DFT results

MgHfSi2O7 in C2, No. 5, (010)-plane biaxial strain: -2.4%; r2SCAN+D3(BJ)-ATM; calculated band gap: 5.36 eV
BaPd2As2 in I4/mmm, started as C2/m; PW91; calculated band gap: 0.00 eV [observed: BaPd2As2 (P4/mmm): band gap = 0 eV (a metal, no gap)]